DFT results

crystal & symmetry & case & theory & remark & result & expt. \\
\hline
MnAlB & C2/m & - & r2SCAN meta-GGA & - & mean interatomic distance between aluminum and its 2 nearest neighbouring atoms 2.165 Å & - \\
AlCoFeMnSc$_2$ & P2$_1$/m & 1 + 1 superlattice & PBEsol+DMFT & - & theoretical band gap 0.0 eV & - \\
Pb2CdHgS3Se & R3m & 1 + 1 superlattice & HSE06 hybrid DFT & - & E$_f$ -0.4 eV per atom & - \\
SiGeO4 & P2221 & 4 + 4 superlattice & GW (G₀W₀@r2SCAN) & - & theoretical band gap 7.7 eV & - \\
As$_2$Ca$_2$Eu$_2$O & Cmm2 & 2 + 2 superlattice & SevenNet-0 (machine-learned potential) & - & E$_f$ -1.7 eV per atom & - \\
Nb2MoCu & P4/mmm & - & DFT (PBEsol) & - & electronic density of states near the Fermi level (within about 0.4 eV) 0.758 states/eV per atom & - \\
Au$_2$KP & I-42d & - & DFT (PBEsol) & - & mean atomic volume 30 Å3/atom & - \\
CLaNbSi$_2$V & P4/mmm & 1 + 1 superlattice & MACE-MPA-0 (machine-learned potential) & - & G$_{Hill}$ 78.37 GPa; Young's modulus (Voigt–Reuss–Hill average) 198.6 GPa; C$_{11}$ 282.9 GPa; C$_{12}$ 109.1 GPa; C$_{13}$ 76.61 GPa; C$_{33}$ 209.1 GPa & - \\
AlCo$_2$GaMn$_2$Rh$_2$ & P-4m2 & 2 + 2 superlattice & r2SCAN meta-GGA & - & net spin moment 1.1 μB/atom & - \\
Ni$_5$Ti & Cmmm & - & DFT (PBEsol) & - & E$_f$ -0.3 eV per atom & - \\
F$_2$SSeY$_2$ & P2/c & 2 + 2 superlattice & DFT (PBEsol) & - & theoretical band gap 2.5 eV & - \\
La2SeSF2 & P21/m & 2 + 2 superlattice & DFT (PBEsol) & - & harmonic mean of the directional hole effective masses 0.599 m_e & - \\
BaBi$_2$Zn$_2$ & I4/mmm & - & SG4 & doubtful: it includes the strain energy of another functional's geometry & E$_f$ -0.4 eV per atom & - \\
delafossite silver aluminium oxide & R-3m & - & MACE-MPA-0 (machine-learned potential) & - & mean atomic volume 12 Å3/atom & AgAlO2 (P63/mmc): volume = 11.09 Å³/atom (diffraction) \\
Mo$_2$Nb$_3$Ta$_2$ & R-3m & - & PET-OMat-S (machine-learned potential) & - & E$_f$ -0.1 eV per atom & - \\
In2SeSH2 & P1 & 1 + 1 superlattice & PET-OMAD-S+D3(BJ) (machine-learned potential) & doubtful: it relaxed to a cell whose proportions differ from the given one's by over 8% & bulk modulus K 19 GPa & - \\